First-principles data

| formula | space group | system | theory | remark | result | lab value |
|---|---|---|---|---|---|---|
| rhombohedral chromium(VI) fluoride (CrF6) | R-3 | - | HSE06 | - | calculated smallest direct gap 3.451 eV | - |
| rhombohedral CdPbF6 | R-3 | +1.5% biaxial strain in the (0001) plane | HSE06 | doubtful: it relaxed to a cell whose proportions differ from the given one's by over 8% | calculated smallest direct gap 4.207 eV; energy relative to the unstrained cell 0.268 meV/atom; mean in-plane stress, positive in tension 0.166 GPa | - |
| InGa3P3As | Amm2 | +0.5% uniaxial strain along [001] | HSE06 | - | calculated smallest direct gap 1.691 eV; energy relative to the unstrained cell 0.154 meV/atom; uniaxial stress, positive in tension 0.444 GPa | - |
| AlScGe2O7 | C2 | - | r2SCAN0 | - | calculated smallest direct gap 7.143 eV | - |
| tetragonal magnesium tin nitride (MgSnN2) | I-42d | - | HSE06 | - | calculated smallest direct gap 2.191 eV | MgSnN2 (alloy, Fm-3m): band gap = 2.3 eV |
| tetragonal AgAcPb2Se4 | I4/mmm | on the lattice of NaAcPb2Se4 | HSE06 | - | calculated smallest direct gap 1.244 eV | - |
| spinel magnesium orthogermanate | - | -1.5% uniaxial strain along [001] | HSE06 | - | calculated smallest direct gap 5.296 eV; energy relative to the unstrained cell 1.599 meV/atom; uniaxial stress, positive in tension -3.397 GPa | Mg2GeO4 (spinel, Fd-3m): optical gap = 5.1 eV (film, spectroscopic ellipsometry) |
| orthorhombic magnesium orthovanadate (Mg3V2O8) | Cmce | +1.5% biaxial strain in the (100) plane, other dimensions held | HSE06 | - | calculated smallest direct gap 4.917 eV | unstrained Mg3V2O8 (Cmce): optical gap = 3.85 eV (fundamental absorption boundary, optical absorption) |
| orthorhombic Cd3S2Se | Immm | at 1 GPa | HSE06 | - | calculated smallest direct gap 0.705 eV | - |
| orthorhombic bismuth vanadium tetraoxide (BiVO4) | Pbcn | - | HSE06 | - | calculated smallest direct gap 3.746 eV | - |
| monoclinic InAl2GaAs2Sb2 | Pm | +1.5% biaxial strain in the (010) plane, other dimensions held | GW (G0W0@r2SCAN) | - | calculated smallest direct gap 0.729 eV | - |
| rhombohedral MgZn4S5 | R3m | - | HSE06 | - | calculated smallest direct gap 3.380 eV; hole mass (harmonic mean over directions) 0.487 m_e | - |
| tetragonal zirconium(IV) oxide | - | - | HSE06 | - | calculated smallest direct gap 5.836 eV | ZrO2 (tetragonal, P42/nmc): smallest direct gap = 5.87 eV (film, nanostructure, 5 nm layers in Al2O3 nanolaminate, Al2O3 absorption subtracted, optical transmission and reflection) |
| cubic BaPbGe2O6 | Fm-3m | - | HSE12 | - | calculated smallest direct gap 2.036 eV; hole mass (harmonic mean over directions) 0.881 m_e | - |
| Al2NP | Pmc21 | -4.5% uniaxial strain along [010], other dimensions held | B3LYP | - | calculated smallest direct gap 2.381 eV | - |
| orthorhombic MgSnPAs | I2_12_12_1 | - | rMS-RPBEl | - | calculated smallest direct gap 1.272 eV | - |
| rhombohedral LuCoH6 | R-3m | - | DD-RSH-CAM | - | calculated smallest direct gap 3.464 eV | - |
| HfTi3Si2C6 | P3m1 | - | r2SCAN | - | calculated smallest direct gap 1.123 eV | - |
| tetragonal AgGaSiSe4 | I-4 | - | HISS | - | calculated smallest direct gap 3.255 eV | - |
| rhombohedral InAl4AsSb4 | R3m | -1.5% uniaxial strain along [11-20] | HSE03 | - | calculated smallest direct gap 0.312 eV | - |
| monoclinic In3GaP3As | Cm | +2.4% biaxial strain in the (001) plane, other dimensions held | HSE06 | - | calculated smallest direct gap 0.817 eV; energy relative to the unstrained cell 13.85 meV/atom; mean in-plane stress, positive in tension 3.520 GPa | - |
| MgCd2S3 | I-4m2 | - | DD-r2SCANH | - | calculated smallest direct gap 3.299 eV | - |
| Sr2CdO3 | Immm | - | HSE06 | - | calculated smallest direct gap 3.528 eV | - |
| rock salt calcium monotelluride | Fm-3m | - | HSE06 | - | calculated smallest direct gap 3.541 eV | - |
| tetragonal Ba4Hf3O10 | I4/mmm | +2.25% shear strain between [100] and [001] | r2SCAN+D3(BJ)-ATM+SOC | - | calculated smallest direct gap 4.162 eV | - |
| rhombohedral NaAgF6 | R-3 | +1% uniaxial strain along [1-100] | M05-2X | - | calculated smallest direct gap 7.283 eV | - |
| orthorhombic CdBe3SeTe3 | Amm2 | - | HSE03 | - | calculated smallest direct gap 2.454 eV; hole mass (harmonic mean over directions) 0.315 m_e | - |
| tetragonal GaAl2BN4 | I-4 | at 3 GPa | PBE0 | - | calculated smallest direct gap 5.082 eV | - |
| monoclinic TiSn2Se6 | C2/m | on the lattice of HfSn2Se6 | HISS | - | calculated smallest direct gap 1.153 eV | - |
| defect zinc blende Si3P4 | - | -0.75% biaxial strain in the (110) plane | HSE06 | - | calculated smallest direct gap 1.035 eV | - |
| trigonal InAl3As4 | P3m1 | on the lattice of InAl3P4 | HSE06 | - | calculated smallest direct gap 2.094 eV | - |
| rhombohedral Pb4SnSSe4 | R3m | - | LDA | doubtful: the gap is so narrow that the bands may be crossed or inverted | calculated smallest direct gap 0.030 eV | - |